CV2 (P-3m1), +1% biaxial strain in the (11-20) plane by GFN1-xTB (tight binding) → volume 11.0 Å³ per atom [lab value: unstrained CV2 (Pbcn): volume = 10.99 Å³/atom (diffraction)]
orthorhombic Au₇Ag₂In₂ (Immm) by optB88-vdW → computed band gap 0.00 eV
UAl2 (Fd-3m), +3% uniaxial strain along [001] by PBEsol → volume 18.8 Å³ per atom
Ta4Re3 (I4/mmm) by PET-OMat-S (machine-learned potential) → lowest optical phonon at the zone centre (negative if imaginary) 77.71 cm⁻¹
orthorhombic HfRu₄Ge₃ (Pmmm) by PET-MAD-S 1.6 (machine-learned potential) (remark: without LO-TO splitting) → highest zone-center phonon frequency 241 cm⁻¹
rhombohedral Ti₄Ru (R3̄m) by PBEsol → lowest optical phonon at the zone centre (negative if imaginary) 164.1 cm⁻¹, reflectance at 589 nm 58.25 %, refractive index at 589 nm 3.992, extinction coefficient at 589 nm 3.651, refractive index at 193 nm 0.847, extinction coefficient at 193 nm 2.368
Cd5Hg2STe6 (Cm), -1.2% biaxial strain in the (001) plane by r2SCAN → volume 33.4 Å³ per atom
monoclinic Pb₃Zn₄Te₇ (Cm) by BEEF-vdW (remark: doubtful: it includes the strain energy of another functional's geometry) → formation energy -0.33 eV per atom
tetragonal FeRu₅Si₄ (P4/mmm) by r2SCAN (remark: not the ground state) → formation energy -0.55 eV per atom
trigonal Ta₂WVTe₈ (P3m1), -0.8% biaxial strain in the (0001) plane by r2SCAN+rVV10 → computed band gap 0.00 eV
triclinic Rb₄SiO₄ (P1̄), -2% uniaxial strain along [100] by r2SCAN → computed smallest direct gap 3.388 eV
cubic Li₂MoSe₄ (Fd3̄m) by vdW-DF-C09 (remark: without LO-TO splitting) → highest zone-center phonon frequency 343 cm⁻¹
tetragonal ordered HgS₀.₃₇₅Se₀.₅Te₀.₁₂₅ (P4/mmm) by TM (remark: doubtful) → density of states within about 0.4 eV of the Fermi level 0.389 states/eV per atom
wolframite InTaO₄ by PBEsol → volume 12.1 Å³ per atom [lab value: volume = 11.98 Å³/atom (diffraction)]
PdCoNiAuIn6 (Pm), +1.5% biaxial strain in the (001) plane by r2SCAN → lattice constant a 5.578 Å, lattice constant b 4.570 Å, lattice constant c 7.704 Å, density 9.385 g/cm³, mean distance to the nearest neighbour 2.718 Å, shortest distance from In to its first shell of neighbours 2.691 Å
hexagonal AuBi (P6₃/mmc) by PBEsol → formation energy -0.06 eV per atom
ZnTiCl6 (Fm-3m) by r2SCAN → Poisson's ratio (Hill average) 0.322, longitudinal speed of sound in a polycrystal 5.369 km/s, transverse speed of sound in a polycrystal 2.750 km/s, elastic Debye temperature 304.4 K
tetragonal Zr₄PdNi (I422) by PET-OMat-S (machine-learned potential) (remark: without LO-TO splitting) → highest zone-center phonon frequency 226 cm⁻¹
triclinic C₃₈H₄₀Cl₆N₆O₂S₂ (P1̄), at 2 GPa by RS-DDH → computed smallest direct gap 1.352 eV
rhombohedral RhPdO₂ (R3̄m) by WC → density of states within about 0.2 eV of the Fermi level 0.188 states/eV per atom, mean Fermi velocity 4.734 10⁵ m/s
tetragonal TiPt₂Al₅ (I4/mmm) by HSE12 (remark: without LO-TO splitting) → highest zone-center phonon frequency 354 cm⁻¹
monoclinic Pd₆Ni₂AgSn₃ (C2/m) by PBEsol → volume 15.2 Å³ per atom
monoclinic C₈H₈Br₄ (P2₁/c), at 1.5 GPa by HSE06+D3(BJ) (remark: without LO-TO splitting) → highest zone-center phonon frequency 3162 cm⁻¹
tetragonal Nb₅Fe (P4/mmm) by r2SCAN → density 8.515 g/cm³, mean distance to the nearest neighbour 2.780 Å, lattice constant a 3.236 Å, lattice constant c 9.688 Å, mean distance from the Fe site to its 8 nearest neighbours 2.733 Å
Mo3MnIr4 (Cmmm), on the lattice of V3MnIr4 by r2SCAN → density of states within about 0.2 eV of the Fermi level 0.691 states/eV per atom, spin polarisation near the Fermi level -9.53 %, largest spin moment on one atom 3.362 μB
monoclinic MgHg₂S₃ (Cc) by PBEsol → formation energy -0.58 eV per atom
hexagonal VSe (P6₃/mmc), +2% biaxial strain in the (0001) plane by PET-OMat-S (machine-learned potential) (remark: not the ground state) → energy relative to the unstrained cell 6.067 meV/atom, mean in-plane stress, positive in tension 2.545 GPa
Cr3Si-type Mo₃Si, +1.5% biaxial strain in the (001) plane by LDA → computed band gap 0.00 eV [lab value: unstrained Mo3Si (Pm-3n): band gap = 0 eV (a metal, no gap)]
trigonal InGa₃NSb₃ (P3m1) by PBEsol → reflectance at 589 nm 42.04 %, refractive index at 589 nm 4.366, extinction coefficient at 589 nm 1.157, refractive index at 193 nm 0.954, extinction coefficient at 193 nm 2.175
orthorhombic Al₅As₃Se₃ (Pmm2), at 1 GPa by rev-vdW-DF2 → computed band gap 1.24 eV
orthorhombic Nb₂CoAl₃ (Cmmm) by MACE-MPA-0 (machine-learned potential) (remark: without LO-TO splitting) → highest zone-center phonon frequency 347 cm⁻¹
orthorhombic Al₂InAs₃ (Cmc2₁) by TASK → computed band gap 2.38 eV